Computed values

* alpha-zirconium(II) iodide: HSE12 calculated energy gap 0.85 eV; vs experimental value: band gap = 0.1 eV (α (β-MoTe2 type), approximate, electrical)
* Pb3Sn2SeTe4(100) (space group I4/mmm), 6.7 Å film: HSE calculated energy gap 0.00 eV
* SrHN(110) (space group Cmcm), 12.0 Å film: SCAN calculated energy gap 1.47 eV
* TaRh2Al, (110)-oriented film, about 10 Å thick, with Sn for the outermost Al: HISS calculated energy gap 0.00 eV
* BeCd4SSe4(11-20) (space group R3m), 6.2 Å film: HSE calculated energy gap 2.54 eV
* potassium hexafluorophosphate (KPF6) (space group R-3), (11-20) facet, 7.3 Å film: r2SCAN+D3(BJ)-ATM calculated energy gap 8.64 eV
* potassium metaniobate (KNbO3) (space group Amm2): optB88-vdW calculated energy gap 1.78 eV
* La3Pt2Ge4 (space group C2/m), (010) surface, 4.3 Å film: r²SCAN calculated energy gap 0.00 eV
* ZnSb2(001) (space group P2_1/c), 8.6 Å film: HSE calculated energy gap 1.17 eV
* In4N3As(11-20) (space group P3m1), 5.5 Å film: r2SCAN+D3(BJ)-ATM calculated energy gap 0.44 eV
* RuAl2(001) (space group I4/mmm), 8.4 Å film: HSE calculated energy gap 0.00 eV; vs experimental value: bulk RuAl2 (Fddd): band gap = 0.3 eV (polycrystal, 95% dense, Arrhenius fit of resistivity above 500 K)
* Cu3In (space group P63/mmc): r²SCAN calculated energy gap 0.00 eV
* Ca3Cd4 (space group Immm): BEEF-vdW calculated energy gap 0.00 eV
* LuAg4(100) (space group I4/m), 9.9 Å film: HSE calculated energy gap 0.00 eV
* TaMo3Rh2Co2 (space group Fmm2): GGA-PBEsol calculated energy gap 0.00 eV
* MgY2 (space group Cmcm): SG4 calculated energy gap 0.00 eV
* Ta10BiSb (space group C2/m): HSE calculated energy gap 0.00 eV
* Zr3NbC2N2(11-20) (space group P-6m2), 7.9 Å film: HSE calculated energy gap 0.00 eV
* Ni2SnSb, (010)-oriented film, about 10 Å thick (on the ordered crystal's own axes): HSE calculated energy gap 0.00 eV
* TiRh2Au6 (space group Immm): GGA-PBEsol calculated energy gap 0.00 eV
* Cs2K2CdAsP (space group R3m): MS2 calculated energy gap 0.95 eV
* MgRhPdZn (space group F-43m): HSE calculated energy gap 0.00 eV
* Li2MgSnSe3S (space group Pc): GGA-PBEsol calculated energy gap 1.93 eV
* LuYO4, (010)-oriented film, about 7 Å thick (on the ordered crystal's own axes), with La for the outermost Lu: rev-vdW-DF2 calculated energy gap 2.53 eV